At the DFT-HSE06 level, the (010) surface of ScIn2N3 (space group Immm, no. 71) (d_slab = 9.3 Å) shows a CBM depth below vacuum of 2.93 eV.

According to DFT-HSE06, the (010) surface of NaSO2Br (space group P21/m, no. 11) (d_slab = 11.0 Å) has a CBM depth below vacuum of 4.44 eV.

According to sX-LDA, the (110) surface of LiTlSe2 (space group I-42d, no. 122) (d_slab = 6.3 Å) has a CBM depth below vacuum of 4.52 eV.

At the DFT-PBEsol level, the point defect V(S)^0 (site 2 of 4) in a sheet of scandium thiophosphate (cell size N_atoms = 36) (remark: doubtful) shows a CBM depth below vacuum of 4.60 eV.

At the WC level, the (101) surface of Zn2GeTe4 (space group I-42m, no. 121) (d_slab = 16.0 Å) shows a CBM depth below vacuum of 4.16 eV.

According to HSEsol, the (110) surface of calcium silicon nitride (space group I-42d, no. 122) (d_slab = 7.4 Å) has a CBM depth below vacuum of 1.39 eV.

According to HSEsol, the (100) surface of SrGaN (space group P4/nmm, no. 129) (d_slab = 3.8 Å) (remark: doubtful: this k-mesh is coarse for a metal) has a CBM depth below vacuum of 1.45 eV.

At the DFT-HSE06 level, the (100) surface of GaAlBAs3 (space group Imm2) (7.5 Å film) shows a CBM depth below vacuum of 4.34 eV.

According to DFT-HSE06, the point defect V(Se)^0 (site 1 of 5) in a sheet of TiSn4S5Se5 (cell size N_atoms = 30) has a CBM depth below vacuum of 5.01 eV.

At the DFT (LDA) level, the (100) surface of ordered CdSe0.2Te0.8 (space group I-4m2, no. 119) (d_slab = 9.1 Å) shows a CBM depth below vacuum of 4.34 eV.

At the PBEsol+D3 level, the (11-20) surface of Sr2AsI (space group R-3m, no. 166) (d_slab = 18.2 Å) shows a CBM depth below vacuum of 1.88 eV.

According to DFT-HSE06, the (010) surface of BaAu2SnS4 (space group I222, no. 23) (d_slab = 3.8 Å) has a CBM depth below vacuum of 3.52 eV.

According to DFT-r2SCAN, the (11-20) surface of BaGaGeH (space group P3m1) (10.8 Å film) has a CBM depth below vacuum of 2.94 eV.

Measurements on SrTiO3 (perovskite, Pm-3m) find an electron affinity of 4.1 eV (single crystal). At the DFT-r2SCAN level, the (11-20) surface of STO (space group R-3, no. 148) (d_slab = 5.4 Å) shows a CBM depth below vacuum of 2.14 eV.

According to GAM, a sheet of PtOF2 (space group Pca21) (2 layers) has a CBM depth below vacuum of 8.29 eV.

According to DFT-r2SCAN, the (110) surface of SrScCuSSe2 (space group Cmcm, no. 63) (d_slab = 3.7 Å) has a CBM depth below vacuum of 3.67 eV.